DFT results

Task: estimate the r2SCAN result for Nd3Sb5O12 (I-43m, cubic).
Answer: modulus of rigidity (G) 42.3 GPa, E 104 GPa, lateral contraction ratio ν 0.23, ρ 6.08 g cm⁻³, bulk modulus −V(∂P/∂V) 63.8 GPa and universal elastic anisotropy (AU) 0.04

Task: estimate the r2SCAN result for MgCdS2 (P1).
Answer: modulus of rigidity (G) 18.9 GPa, E 51.0 GPa, lateral contraction ratio ν 0.35, ρ 3.57 g cm⁻³, bulk modulus −V(∂P/∂V) 57.1 GPa and universal elastic anisotropy (AU) 1.1

Q: What does r2SCAN give for Mg2NiSi (P63/mmc)?
A: The modulus of rigidity (G) is 60.8 GPa, the E is 147 GPa, the lateral contraction ratio ν is 0.21, the ρ is 3.60 g cm⁻³, the bulk modulus −V(∂P/∂V) is 75.4 GPa and the universal elastic anisotropy (AU) is 0.50.

Q: What does r2SCAN give for Zn9Ti2Sc (R-3m, rhombohedral)?
A: The modulus of rigidity (G) is 69.9 GPa, the E is 172 GPa, the lateral contraction ratio ν is 0.23, the ρ is 6.66 g cm⁻³, the bulk modulus −V(∂P/∂V) is 107 GPa and the universal elastic anisotropy (AU) is 0.01.

Task: estimate the r2SCAN result for Sc4Cu3Al (P4/mmm).
Answer: modulus of rigidity (G) 47.0 GPa, E 120 GPa, lateral contraction ratio ν 0.28, ρ 4.67 g cm⁻³, bulk modulus −V(∂P/∂V) 90.7 GPa and universal elastic anisotropy (AU) 0.77

Q: What does r2SCAN give for B2O3 (P212121, orthorhombic)?
A: The modulus of rigidity (G) is 169 GPa, the E is 385 GPa, the lateral contraction ratio ν is 0.14, the ρ is 3.23 g cm⁻³, the bulk modulus −V(∂P/∂V) is 175 GPa and the universal elastic anisotropy (AU) is 0.20.
Experimentally, B2O3 (amorphous) has a shear modulus of 7 GPa, a Young's modulus of 17 GPa, a density of 1812 kg/m³, or 1.812 g/cm³ (298 K) and a bulk modulus of 13 GPa (adiabatic). Experimentally, B2O3 (amorphous, glass) has a Poisson's ratio of 0.297 (ultrasonic).

Task: estimate the r2SCAN result for Al3LaGe2 (P63/mmc, hexagonal).
Answer: modulus of rigidity (G) 33.1 GPa, E 86.3 GPa, lateral contraction ratio ν 0.30, ρ 5.04 g cm⁻³, bulk modulus −V(∂P/∂V) 73.6 GPa and universal elastic anisotropy (AU) 1.5

Task: estimate the r2SCAN result for Zn4Cu3Ru (P4/mmm, tetragonal).
Answer: modulus of rigidity (G) 47.3 GPa, E 128 GPa, lateral contraction ratio ν 0.36, ρ 9.05 g cm⁻³, bulk modulus −V(∂P/∂V) 150 GPa and universal elastic anisotropy (AU) 6.9

Task: estimate the r2SCAN result for Zn2Ag3F7 (I4/mmm, tetragonal).
Answer: modulus of rigidity (G) 17.2 GPa, E 48.4 GPa, lateral contraction ratio ν 0.41, ρ 6.15 g cm⁻³, bulk modulus −V(∂P/∂V) 86.2 GPa and universal elastic anisotropy (AU) 2.2

Q: What does r2SCAN give for AlAu4Mg (C2/m, monoclinic)?
A: The modulus of rigidity (G) is 31.0 GPa, the E is 85.9 GPa, the lateral contraction ratio ν is 0.39, the ρ is 13.7 g cm⁻³, the bulk modulus −V(∂P/∂V) is 124 GPa and the universal elastic anisotropy (AU) is 2.9.

Q: What does r2SCAN give for ZnS (P3m1, trigonal)?
A: The modulus of rigidity (G) is 35.6 GPa, the E is 92.8 GPa, the lateral contraction ratio ν is 0.30, the ρ is 4.13 g cm⁻³, the bulk modulus −V(∂P/∂V) is 78.4 GPa and the universal elastic anisotropy (AU) is 0.17.
When ZnS (F-43m) is measured, the bulk modulus is 77.1 GPa. When ZnS (cubic, F-43m) is measured, the shear modulus is 33 GPa (293 K, polycrystal average from single-crystal data). When ZnS (phase not stated) is measured, the Young's modulus is 74 GPa (standard grade) and the density is 4.075 g/cm³. When ZnS (sphalerite, F-43m) is measured, the Poisson's ratio is 0.31.

Q: What does r2SCAN+rVV10 give for BiLa4As2 (Cmcm, orthorhombic)?
A: The modulus of rigidity (G) is 25.7 GPa, the E is 67.0 GPa, the lateral contraction ratio ν is 0.30, the ρ is 6.59 g cm⁻³, the bulk modulus −V(∂P/∂V) is 57.2 GPa and the universal elastic anisotropy (AU) is 0.81.